With PET-MAD-S 1.6 (machine-learned potential), we obtain for ordered Sc₀.₇₅Al₀.₂₅N (I4/mmm, #139) (-0.5% isotropic strain within the (001) plane) a volume of 10.5 Å³ per atom.
Calculations on rock-salt GeTe (under an applied pressure of 4 GPa) with PBEsol yield a volume of 24.2 Å³ per atom. Experiment gives GeTe (Fm-3m) at ambient pressure a volume of 27.16 Å³/atom (diffraction).
Calculations on ordered Ga₀.₆Al₀.₄Sb (R3m, #160) (-1.5% [112̄0] uniaxial strain) with PBE yield a volume of 29.9 Å³ per atom.
Calculations on Mg₃SeTe₂ (Imm2, #44) (+2.25% isotropic strain within the (010) plane) with LDA yield a volume of 30.4 Å³ per atom.
Calculations on ordered In₀.₇₅Al₀.₂₅P₀.₅Sb₀.₅ (R3m, #160) (-0.5% [112̄0] uniaxial strain) with SevenNet-l3i5+D3(BJ) (machine-learned potential) yield a volume of 28.4 Å³ per atom.
Calculations on TaNbO5 (Pmm2) (+2% biaxial strain in the (100) plane) with SevenNet-0 (machine-learned potential) yield a volume of 14.8 Å³ per atom.
Calculations on Cu₂Te (Imm2, #44) with RPBE yield a volume of 22.9 Å³ per atom.
With MACE-MPA-0 (machine-learned potential), we obtain for cubic Laves phase CaPd₂ (under an applied pressure of 1.5 GPa) a volume of 19.1 Å³ per atom.
With MACE-MPA-0 (machine-learned potential), we obtain for TiSiO₄ (P2, #3) (-1.5% isotropic strain within the (100) plane) a volume of 15.7 Å³ per atom.
Calculations on ordered AlSb₀.₅As₀.₅ (P4̄m2, #115) (P4̄m2 atomic arrangement) with PBEsol yield a volume of 26.0 Å³ per atom.
Calculations on ordered BTa₀.₅Nb₀.₅O₄ (I4̄m2, #119) (+2% [110] uniaxial strain) with LDA yield a volume of 8.7 Å³ per atom.
With EAM (force field), we obtain for W₄Ag₃ (Fmm2, #42) a volume of 16.8 Å³ per atom.
With LDA, we obtain for GeBiSbS₄ (I4̄m2, #119) a volume of 22.8 Å³ per atom.
Calculations on BaErMn₄O₇ (P1, #1) with PBE+U yield a volume of 14.6 Å³ per atom.
Calculations on In₃Ga₂AlAs₆ (P3m1, #156) with PBE yield a volume of 26.6 Å³ per atom.
Calculations on TlSe-type TlInTe₂ with LDA yield a volume of 30.8 Å³ per atom. Experiment gives TlInTe2 (I4/mcm) a volume of 32.28 Å³/atom (diffraction).
Calculations on FeCo₇ (Cmm2, #35) with PBE yield a volume of 10.9 Å³ per atom.
Calculations on HfZrO4 (Pmmn) with MACE-MPA-0 (machine-learned potential) yield a volume of 11.5 Å³ per atom.
Calculations on CaFe2TiO6 (R3) with PBEsol yield a volume of 10.7 Å³ per atom.
Calculations on ferrite (Fe) with LDA yield a volume of 10.5 Å³ per atom. Measurements on it find a volume of 11.78 Å³/atom (diffraction).
With LDA, we obtain for Ca₂In₂O₅ (Ima2, #46) a volume of 13.7 Å³ per atom.
Calculations on NaCl-type PrP with LAK yield a volume of 27.0 Å³ per atom. As measured, it has a volume of 25.41 Å³/atom (diffraction).
Calculations on Fe₂Co₃Ni₃ (P4mm, #99) with EAM (force field) yield a volume of 11.2 Å³ per atom.
Calculations on HfTa₂Si₃C₆ (P3m1, #156) with PET-OMAD-S (machine-learned potential) yield a volume of 12.5 Å³ per atom.